DFT results

- Cd2ZnN2 [I4/mmm]: DFT (PBEsol) a-axis length 3.377 Å, c lattice constant 12.69 Å, density 7.303 g/cm³, ⟨d_NN⟩ 2.064 Å
- ordered Cd0.5Hg0.5Te [P-6m2], under an applied pressure of 0.5 GPa: DFT (PBE) a-axis length 4.896 Å, c lattice constant 6.775 Å, density 6.707 g/cm³, ⟨d_NN⟩ 2.827 Å, minimum distance from Te to its nearest neighbors 2.827 Å, d_max from Te to its first coordination shell 2.827 Å
- cubic perovskite BaRuO3 [Pm-3m], at 4 GPa: DFT (PBEsol) a-axis length 3.944 Å, density 7.753 g/cm³, ⟨d_NN⟩ 2.135 Å, minimum distance from Ru to its nearest neighbors 1.972 Å, d_max from Ru to its first coordination shell 1.972 Å, (V − V_0)/V_0 -2.048 % [measured: BaRuO3 (Pm-3m) at ambient pressure: a = 4.006 Å (powder X-ray diffraction)]
- Er2V4Al3C3 [Cmcm]: DFT (PBE) a-axis length 9.373 Å, b-axis length 5.418 Å, c lattice constant 13.42 Å
- wurtzite InSb [P63mc], under biaxial strain of -0.8% in the (0001) plane: DFT (PBE) a-axis length 4.644 Å, c lattice constant 7.729 Å, density 5.443 g/cm³, ⟨d_NN⟩ 2.857 Å, minimum distance from In to its nearest neighbors 2.857 Å, d_max from In to its first coordination shell 2.877 Å [measured: InSb (P63mc): a = 4.571, c = 7.522 Å (nanostructure, X-ray diffraction); unstrained InSb (zincblende, F-43m): density 5.8 g/cm³ (300 K)]
- B4NAs3 [Pmm2]: DFT (PBE) a-axis length 3.231 Å, b-axis length 6.471 Å, c lattice constant 4.506 Å, density 4.971 g/cm³, ⟨d_NN⟩ 1.838 Å
- Al3P2As [P3m1], uniaxial strain ε = -2.4% along [0001]: DFT (PBE) a-axis length 3.965 Å, c lattice constant 9.435 Å, density 2.816 g/cm³, ⟨d_NN⟩ 2.378 Å, minimum distance from P to its nearest neighbors 2.357 Å, d_max from P to its first coordination shell 2.401 Å
- Fe9PtPdNi [Amm2], under biaxial strain of -3% in the (100) plane: DFT (PBEsol) a-axis length 3.804 Å, b-axis length 4.969 Å, c lattice constant 14.91 Å, density 10.16 g/cm³, ⟨d_NN⟩ 2.425 Å, minimum distance from Fe to its nearest neighbors 2.377 Å